First-principles data

At the vdW-DF-cx level, Fe2SeTe (Pmmn) shows a density of states within about 0.2 eV of the Fermi level of 1.031 states/eV per atom, a spin polarisation near the Fermi level of -36.35 % and a largest spin moment on one atom of 1.778 μB.
At the rev-vdW-DF2 level, the (001) surface of NaMgF3 (Pnma) (8.0 Å film) shows a computed smallest direct gap of 5.791 eV.
When SnS1.4Se0.6 (alloy, P-3m1) is measured, the band gap is 1.65 eV (300 K, optical absorption). According to HSE06+D3(BJ), Sn5S7Se3 (P3m1) has a computed widest gap near the Fermi level of 1.409 eV and a computed gap between filled and empty levels of 1.409 eV.
At the DFT-PBE level, SrPbS2O6 (Pm) shows a longitudinal speed of sound in a polycrystal of 4.058 km/s, a transverse speed of sound in a polycrystal of 2.156 km/s and an elastic Debye temperature of 290.3 K.
According to HSE06@PBE, the (100) surface plane of CsLiTeO4 (I-4) (film 15.1 angstroms in thickness) has a computed band gap of 4.41 eV.
At the DFT (LDA) level, a neutral native zirconium interstitial in ZrTiS4 (P-3m1) (+1% biaxial (0001) strain, 24-atom supercell, elemental reference states) (remark: doubtful: it includes the strain energy of another functional's geometry) shows a formation energy of -3.40 eV.
At the DFT-PBE level, the (111) surface plane of Fe (Fm-3m) (film 3.9 angstroms in thickness) (remark: doubtful) shows a magnetic moment of 0.55 μB/atom.
According to DFT-PBEsol, PtPdTe4 (P21/c) has a formation energy of -0.32 eV/atom.
At the PBE+D3(BJ) level, CdHg2Zn5S8 (Pm) shows a formation energy of -0.79 eV/atom.
According to DFT-PBEsol, the (11-20) surface plane of Zn3SSeTe (P3m1) (film 6.0 angstroms in thickness) has a surface energy of 0.37 J/m2.
According to DFT-PBEsol, the (10-11) surface plane of NiCu4 (R-3m) (film 6.5 angstroms in thickness) has a surface energy of 2.05 J/m2.
At the PBE+D4 level, SrCaSbI (P4/mmm) (remark: without LO-TO splitting) shows a highest zone-center phonon of 170 cm-1.
At the PET-MAD-S 1.6 (machine-learned potential) level, the (100) surface plane of Pd2InAs (Pmn21) (film 3.5 angstroms in thickness) shows a surface energy of 0.84 J/m2.
According to HSE06@PBE, Al4As3P (P-43m) has a computed band gap of 2.00 eV.
At the vdW-DF-cx level, the (110) surface plane of Ag2Cd (Immm) (film 9.8 angstroms in thickness) shows a density of states within about 0.2 eV of the Fermi level of 0.348 states/eV per atom.
At the DFT-PBEsol level, the (010) surface plane of AlGa5P6 (Cm) (film 5.8 angstroms in thickness) shows an electron affinity of 4.98 eV.
At the DFT-PBEsol level, HfTi2Nb3C3N3 (Cm) shows a mean distance from N to its 6 nearest neighbours of 2.219 Å and a mean distance from C to its 6 nearest neighbours of 2.177 Å.
At the DFT-PBEsol level, HfTa2C3 (I4/mmm) shows a volume of 11.4 Å³/atom.
At the DFT-PBEsol level, HfSiO4 (I41/amd) (remark: doubtful) shows an electron effective mass of 3.17 m_e.
At the DFT-PBEsol level, titanium replacing bismuth in GeBiSbSe4 (R3m) (1 of 4 replaced) shows a net spin moment of the cell of 0.959 μB and a largest spin moment on one atom of 0.566 μB.
Measurements on TaCo2 (Fd-3m) find a volume of 12.59 Å³/atom (diffraction). According to EAM (force field), C14 Laves phase TaCo2 has a volume of 13.0 Å³/atom.
At the DFT-PBE level, InGa3O6 (R3) shows a volume of 10.8 Å³/atom.
At the DFT (LDA) level, Cd substituting for Mg in MgPd5P (P4/mmm) (1 in 4) shows a density of states within about 0.4 eV of the Fermi level of 0.334 states/eV per atom.
At the PBE+D3 level, Pb substituting for Sn in Au6SnGe (Pmm2) (1 in 4) (remark: doubtful: it includes the strain energy of another functional's geometry) shows a substitution energy of 0.22 eV.
According to DFT-PBEsol, CdZnSn2O6 (R3) has a volume of 12.1 Å³/atom.
According to MS2, neutral antisite aluminum on the nickel sublattice in RuCoNiAl (F-43m) (supercell of 32 atoms) has a density of states within about 0.4 eV of the Fermi level of 0.634 states/eV per atom, a spin polarisation near the Fermi level of 19.39 %, a net spin moment of the cell of 12.99 μB and a largest spin moment on one atom of 1.307 μB.
According to DFT (r2SCAN), bismuth replacing silicon in VSi2 (P3112) (1 of 18 replaced) has a substitution energy of 3.81 eV.
According to DFT-PBE, neutral antisite antimony on the arsenic sublattice in Al2AsSb (P-4m2) (32 atoms per supercell, pure elements as reference) has a formation energy of 0.64 eV.
According to MACE-MPA-0 (machine-learned potential), PtCo3 (Cmmm) has a volume of 12.4 Å³/atom.
At the DFT-PBEsol level, Zr substituting for Sc in Sc2InAl2N5 (R-3m) (25% Zr) shows a lattice constant a of 3.084 Å, a lattice constant c of 37.89 Å, a mean distance from the doped site to its 6 nearest neighbours of 2.269 Å and a change in volume per atom of 0.847 %.
At the DFT-PBEsol level, HfAl3 (Fmmm) (remark: doubtful: it relaxed to a cell whose proportions differ from the given one's by over 8%) shows a volume of 16.8 Å³/atom.
At the DFT-PBE level, a neutral F interstitial in TiSi2O6 (C222) (36-atom cell) shows a largest shift of a host atom of 0.570 Å.